With DFT-PBEsol, we obtain for SrSc2S3O [#36] ((001) in-plane biaxial strain of +2.25%) a volume of 19.5 Å³/atom. Calculations on Ti2CrRh [#123] with PET-OMat-S (machine-learned potential) (remark: without LO-TO splitting) yield a highest zone-center phonon frequency of 315 cm-1. With DFT-HSE06, we obtain for SrGeF6 [#148] a calculated band gap of 8.74 eV. Calculations on TiPt2Al5 [#10] with HSE12s yield a volume of 15.0 Å³/atom. Calculations on BaRuPF [#129] (ε_[100] = -1%, uniaxial) with revTPSS yield a density of states within about 0.2 eV of the Fermi level of 0.263 states/eV per atom. Calculations on ReTe2 [#187] (constrained to the WTe2 lattice) with rev-vdW-DF2+SOC (remark: doubtful) yield a density of states within about 0.4 eV of the Fermi level of 0.907 states/eV per atom, a largest spin moment on one atom of 0.130 μB and a largest orbital moment on one atom, in size of 0.046 μB. With TASK, we obtain for Sr2Hf2ZrO8 [#12] a hole mass (harmonic mean over directions) of 2.634 m_e. Calculations on Li2PtH6 [#225] (ε_[110] = -2%, uniaxial) with vdW-DF-C09 yield an energy relative to the unstrained cell of 0.744 meV/atom and a uniaxial stress, positive in tension of -1.525 GPa. Calculations on Au4MnS4 [#121] with DFT-HSE06 yield a net magnetic moment of 0.43 μB/atom. Calculations on Zn2Pb2As3P [C2] with vdW-DF-cx yield a formation energy of 0.06 eV/atom. Calculations on CrMnNi6 [#123] with DFT-PBEsol yield a formation energy of -0.05 eV/atom. Calculations on LaZrSbO6 [#149] with SevenNet-l3i5 (machine-learned potential) yield an elastic constant C44 of 50.87 GPa, a Poisson's ratio (Hill average) of 0.320, a longitudinal speed of sound in a polycrystal of 5.837 km/s, a transverse speed of sound in a polycrystal of 3.005 km/s and an elastic Debye temperature of 407.1 K. Calculations on C3H3IO2 [#64] (at 2 gigapascals) with r²SCAN+D3(BJ) yield a lattice constant a of 5.822 Å, a lattice constant b of 5.387 Å, a lattice constant c of 27.02 Å, a density of 3.103 g/cm³, a mean distance to the nearest neighbour of 1.211 Å and a shortest distance from H to its first shell of neighbours of 1.014 Å. As measured, C3H3IO2 (Cmce) has a = 6.484, b = 5.637, c = 27.519 Å (213 K, diffraction, on the paper's own axes). Calculations on PdNi4Cu4In3 [P3m1] (at 3 GPa) with r²SCAN+rVV10 yield a volume of 13.1 Å³/atom. Calculations on C6H11F6N2P [P21/c] (at 2 GPa) with rVV10 yield a lowest optical phonon at the zone centre (negative if imaginary) of 37.92 cm⁻¹. With DFT-PBEsol, we obtain for MnFeNi4Ga2 [#123] a volume of 11.5 Å³/atom. Calculations on LiHf3O6 [#8] with DFT-PBEsol yield a density of states within about 0.2 eV of the Fermi level of 0.338 states/eV per atom. Calculations on CdVO3 [#140] with DFT-HSE06 yield a net magnetic moment of 0.20 μB/atom. When CdVO3 (Pnma) is measured, the net moment is 0.2 μB/atom (roughly, at 2 K, by SQUID magnetometry, on a polycrystal). With DFT-HSE06, we obtain for AuAl3In2Se8 [#81] (constrained to the AgAl3In2Se8 lattice) an onset of strong absorption (10 per μm) of 3.246 eV, a reflectance at 589 nm of 20.57 %, a refractive index at 589 nm of 2.649, an extinction coefficient at 589 nm of 0.159, a refractive index at 193 nm of 2.480 and an extinction coefficient at 193 nm of 1.563. Calculations on Mg4SSe2Te [Ama2] with DFT-r2SCAN yield a mean electron effective mass of 0.25 m_e. Calculations on MoCu5 [#189] with SevenNet-l3i5 (machine-learned potential) yield a shear modulus (Hill average) of 41.63 GPa, a Young's modulus (Hill average) of 115.4 GPa, an elastic constant C11 of 233.2 GPa, an elastic constant C12 of 159.0 GPa, an elastic constant C13 of 119.9 GPa and an elastic constant C33 of 254.5 GPa. Calculations on MoMnCoZn [#216] with rVV10 yield a density of states within about 0.2 eV of the Fermi level of 0.398 states/eV per atom and a mean Fermi velocity of 1.984 10⁵ m/s. Calculations on CdPbSeTe [#129] (at 3 gigapascals) with DFT-PBEsol (remark: doubtful) yield a reflectance at 589 nm of 58.74 %, a refractive index at 589 nm of 5.153 and an extinction coefficient at 589 nm of 3.478. Calculations on ZrV2Se4 [#8] with MACE-MPA-0 (machine-learned potential) yield a lowest optical phonon at the zone centre (negative if imaginary) of 79.02 cm⁻¹.